Calculated properties

[GGA-PBEsol] thallium hexafluorosilicate (Tl₂SiF₆) in Fm3̄m, on the lattice of K2SiF6: calculated lowest direct band-gap energy E_dir = 4.560 eV
[GGA-PBEsol] Au₂MgSc in Fm3̄m (remark: without LO-TO splitting): highest-frequency Γ mode without LO–TO splitting = 252 1/cm
[GGA-PBEsol] bcc molybdenum, +1.5% shear strain between [110] and [001]: EPC constant λ = 0.430, average distance an electron travels between collisions at 300 K = 12.65 nm [measured: Mo (bcc, Im-3m): electron–phonon coupling constant = 0.41 (by McMillan's formula, Coulomb pseudopotential taken as 0.13)]
[DFT-LDA] niobium (Nb) in Im3̄m, at 15 GPa: density of electronic states g(E) within roughly 0.2 eV on either side of the Fermi level = 1.354 states/eV per atom, Fermi-surface average of v_F = 6.151 10⁵ m/s, polarization-averaged intraband plasma energy = 10.18 eV, direction-averaged ρλ = 3.595 10⁻¹⁶ Ω m² [measured: Nb (Im-3m) at ambient pressure: plasma energy = 7.91 eV (from infrared Drude fit, optical), product of resistivity and mean free path = 3.72 10⁻¹⁶ Ω m² (the material constant of Mayadas et al.)]
[optB88-vdW] rock-salt LaTe in Fm-3m: density of electronic states g(E) within roughly 0.4 eV on either side of the Fermi level = 0.570 states/eV per atom
[PET-OMAD-S (machine-learned potential)] lithium fluoride (LiF) in Fm3̄m: Hill shear modulus = 56.24 GPa, Hill Young's modulus E_H = 138.4 GPa, C11 = 143.3 GPa, C12 = 56.73 GPa, C44 = 67.00 GPa, Hill-averaged Poisson ratio = 0.231 [measured: shear modulus = 48 GPa (cubic, polycrystal, 293 K), Young's modulus = 91 GPa, C11 = 113.55 GPa (NaCl structure, single crystal, 298 K, adiabatic, ultrasonic), C12 = 47.67 GPa (NaCl type, single crystal, 298 K, adiabatic), C44 = 63 GPa (rock-salt, single crystal, 293 K), Poisson's ratio = 0.214]
[PET-OMat-S+D3(BJ) (machine-learned potential)] Al₂AsP in P3m1, -2.4% biaxial strain in the (11-20) plane: Tr(κ_L)/3 at 300 K = 41.39 W/m-K, lattice thermal conductivity κ_⊥ (normal to c) at 300 K = 45.58 W/m-K, κ_L along the c axis at 300 K = 33.02 W/m-K, lattice thermal conductivity (κ_xx + κ_yy + κ_zz)/3 at 300 K with one isotope per element = 41.39 W/m-K
[DFT-LDA] half-Heusler magnesium silver antimonide: atomic volume = 21.9 A^3/atom [measured: MgAgSb (I-4c2): volume = 22.27 Å³/atom (diffraction)]
[DFT-LDA] N₄Ti₃Zr in Cmmm: atomic volume = 9.7 A^3/atom
[AM05] AlGa₂Zr in Fm3̄m, on the lattice of ZrCu2Al: density of electronic states g(E) within roughly 0.2 eV on either side of the Fermi level = 0.852 states/eV per atom, Fermi-surface average of v_F = 4.658 10⁵ m/s
[GGA-PBE] NiAs-type CuSn, -2% uniaxial strain along [0001]: density of electronic states g(E) within roughly 0.2 eV on either side of the Fermi level = 0.321 states/eV per atom, Fermi-surface average of v_F = 11.76 10⁵ m/s
[PW91] Cu₆IrRh in P6̄m2: atomic volume = 12.6 A^3/atom